| formula | symmetry | case | functional | calculated band gap [eV] | measured |
|---|---|---|---|---|---|
| normal spinel Al2MgO4 | - | - | WC | 5.2 | - |
| 2H-Ag | - | - | LDA (VWN) | 0.0 | Ag (Fm-3m): band gap 0 eV (a metal, no gap) |
| tetragonal SrC2 | I4/mmm | - | GW (G0W0 from PBE) | 3.5 | - |
| rhombohedral Al4C3 | - | external pressure of 8 GPa | HSE06 hybrid DFT | 2.2 | Al4C3 (R-3m) at ambient pressure: band gap 2.3 eV (single crystal, optical absorption) |
| AlBN2 | R3m, no. 160 | +0.8% (0001) biaxial strain | HSE06@PBE | 4.5 | - |
| wurtzite AlN | P6_3mc, no. 186 | - | HSE06@PBE | 5.5 | band gap 6.2 eV (wurtzite, 300 K, direct) |
| Pb2Se2TeZn | I4/mmm, no. 139 | - | WC | 0.0 | - |
| AgBiCl6Cs2 double perovskite | - | - | r2SCAN meta-GGA | 2.2 | band gap 2.77 eV (double perovskite) |
| CsPSn | P4/nmm, no. 129 | - | r2SCAN meta-GGA | 0.8 | - |
| zinc-blende CdS | F-43m, no. 216 | external pressure of 4 GPa | GGA-PBE | 1.2 | CdS (sphalerite, F-43m) at ambient pressure: band gap 2.42 eV (298 K) |
| L12 PdCu3 | Pm-3m | - | r2SCAN meta-GGA | 0.0 | PdCu3 (Fm-3m): band gap 0 eV (a metal, no gap) |
| C15 Mo2Zr | - | +2.4% (001) biaxial strain | r2SCAN meta-GGA | 0.0 | unstrained Mo2Zr (Laves, Fd-3m): band gap 0 eV (a metal, no gap) |
| Al2HgSe4 | I-4, no. 82 | with the lattice vectors of HgAl2S4 | SCAN | 2.1 | - |
| Ga2PAs | R-3m | on the lattice of Al2PAs | GGA-PBE | 0.0 | unstrained Ga2PAs (alloy, F-43m): band gap 2.0 eV (300 K) |
| Al2PSb | P3m1 | - | GW (G0W0 from PBE) | 0.9 | - |
| beta-cristobalite SiO2 | I-42d | - | GGA-PBEsol | 5.9 | SiO2 (amorphous, fused silica): band gap 9.0 eV (298 K) |
| ordered Ge0.75Si0.25 | P-4m2, no. 115 | +3% uniaxial deformation along [001] | r2SCAN meta-GGA | 0.3 | - |
| rock-salt FNa | Fm-3m, no. 225 | +1% uniaxial deformation along [111] | GGA-PBEsol | 6.1 | unstrained FNa (Fm-3m): band gap 11.0 eV |
| 2H-SZn | - | external pressure of 7.5 GPa | HSE06@PBE | 3.9 | SZn (2H, P63mc) at ambient pressure: band gap 3.91 eV (2 K, gap at Gamma) |
| B3 BeTe | - | +2.25% biaxial strain parallel to (001), zero out-of-plane strain | GW (G0W0 from PBE) | 2.7 | unstrained BeTe (F-43m): band gap 2.8 eV |
| GaHSiSr | P3m1, no. 156 | - | PBE0@PBE | 1.4 | - |
| AgIn | P-3m1, no. 164 | - | DFT-LDA | 0.0 | - |
| RbS2Sc | R-3m, no. 166 | - | HSE06 hybrid DFT | 2.8 | - |
| brucite H2MgO2 | - | - | HSE06 hybrid DFT | 6.4 | - |